Calculated properties

Calculations on ZrHf2O5Se in P21/c, monoclinic with r²SCAN+rVV10 yield a total magnetic moment per atom of 0.00 μB/atom.
Calculations on WSnAu2O6 in C2, monoclinic with r2SCAN yield a B0 of 61 GPa.
Calculations on ZrMg2Te4 in Cmmm, orthorhombic with r²SCAN+rVV10 yield a formation energy of -0.98 eV atom⁻¹.
With r2SCAN, we obtain for Al3PdNi in P3m1, trigonal a computed energy band gap of 0.00 eV.
With r2SCAN, we obtain for ZrGeSi in I41/amd, tetragonal a formation energy of -0.64 eV atom⁻¹.
With r2SCAN, we obtain for the point defect V_{In}⁰ in In3Ag8 in C2/m, monoclinic (indium-rich environment) an E_form of 0.86 eV.
With r²SCAN+rVV10, we obtain for AlP (100) in Pbca, orthorhombic (against: water) an E_vac − E_VBM (semilocal DFT) of 5.84 eV and a depth of the conduction band minimum below the vacuum level in semilocal DFT of 3.52 eV.
With RPBE, we obtain for NbSiAs (001) in P4/nmm, tetragonal (slab: large) a ΔE_H (RPBE) of 0.12 eV, an adsorption energy of OH calculated with the RPBE functional of 0.54 eV and a difference in adsorption energy (H minus OH) calculated with the RPBE functional of -0.42 eV.
With r2SCAN, we obtain for V4CuO10 in C2/m, monoclinic a volume per atom of 12.0 Å³/atom.
Calculations on K2Si4O9 in P-1, triclinic with r2SCAN yield a volume per atom of 17.0 Å³/atom. As measured, K2Si4O9 (P63/m) has a volume of 12.00 Å³/atom (diffraction).
Calculations on SnP2O6F2 in P-3, trigonal with r²SCAN+rVV10 yield a self-trapping energy for holes of 0.95 eV, a separation between the STH level and the top of the valence band of 2.57 eV and a STH level depth on oxygen of 2.57 eV.
With r2SCAN, we obtain for Ta4Hf4Si9As3SeS3 in P4mm, tetragonal a formation energy of -0.85 eV atom⁻¹.
Calculations on NiCo8 in I4/mmm, tetragonal with r2SCAN yield an elastic shear modulus of 103 GPa and an E-modulus of 265 GPa.
With r²SCAN+rVV10, we obtain for hexagonal LaBr3 in P63/m a total magnetic moment per atom of 0.00 μB/atom.
With r2SCAN, we obtain for AlInZnO4 in Cmcm, orthorhombic a total magnetic moment per atom of 0.00 μB/atom.
Calculations on Sc2Ga5RhO12 in P-1 with HSE06 yield a computed energy band gap of 3.68 eV.